GaAl5As6 in Pm, no. 6, with the lattice vectors of GaAl5P6 by PBE0@PBE → calculated band gap 2.49 eV
InAl2Sb3 in P3m1, no. 156, +1% uniaxial strain parallel to [1-100] by PBE0 → calculated band gap 1.68 eV
Zn3SeTe2 in I-4m2, +1.2% uniaxial strain along [001] by PBE0@PBE → calculated band gap 2.65 eV
Ba2SnTiO6 in P4mm, no. 99 by DFT-r2SCAN → calculated band gap 2.89 eV
alpha-quartz silicon dioxide by DFT-HSE06 → calculated band gap 7.53 eV [experimental value: band gap = 9.0 eV (quartz, approximate)]
VTaO4 in I41md, no. 109, (001) in-plane biaxial strain of -1% by DFT (LDA) → calculated band gap 0.00 eV
NaLaSn2O6 in Fm-3m, no. 225, at p = 10 GPa by HSE06@PBE → calculated band gap 4.21 eV
ordered Sc0.5In0.5N in Pmmm, no. 47 by DFT-r2SCAN → calculated band gap 1.63 eV
2H-WSe2 in P63/mmc by PBE0 → calculated band gap 2.16 eV [experimental value: band gap = 1.2 eV (n-type)]
Cs4BaBr6 in R-3c, no. 167, +1.2% uniaxial strain parallel to [11-20] by DFT-r2SCAN → calculated band gap 4.88 eV
ordered Ge0.5Si0.5O2 in C2, no. 5, ordered C2 structure with 75% unlike-atom pairs by DFT-PBE → calculated band gap 4.17 eV
ordered Mg0.5Cd0.5In2O4 in F-43m, no. 216 by DFT-PBEsol → calculated band gap 1.38 eV
Janus SnSSe in P3m1 by DFT-HSE06 → calculated band gap 1.37 eV [experimental value: SnSSe (alloy, P-3m1): band gap = 1.59 eV (nanostructure, diffuse reflectance)]
cadmium metastannate in Pnma, no. 62 by mBJ → calculated band gap 2.27 eV [experimental value: band gap = 3.0 eV (powder)]
cubic aluminium phosphide, (001) in-plane biaxial strain of +0.75% by DFT-HSE06 → calculated band gap 2.32 eV [experimental value: unstrained AlP (zincblende, F-43m): band gap = 2.4 eV (indirect)]
Ga5AlP3As3 in Pmm2, no. 25, -2% uniaxial strain parallel to [001] by DFT-PBE → calculated band gap 1.14 eV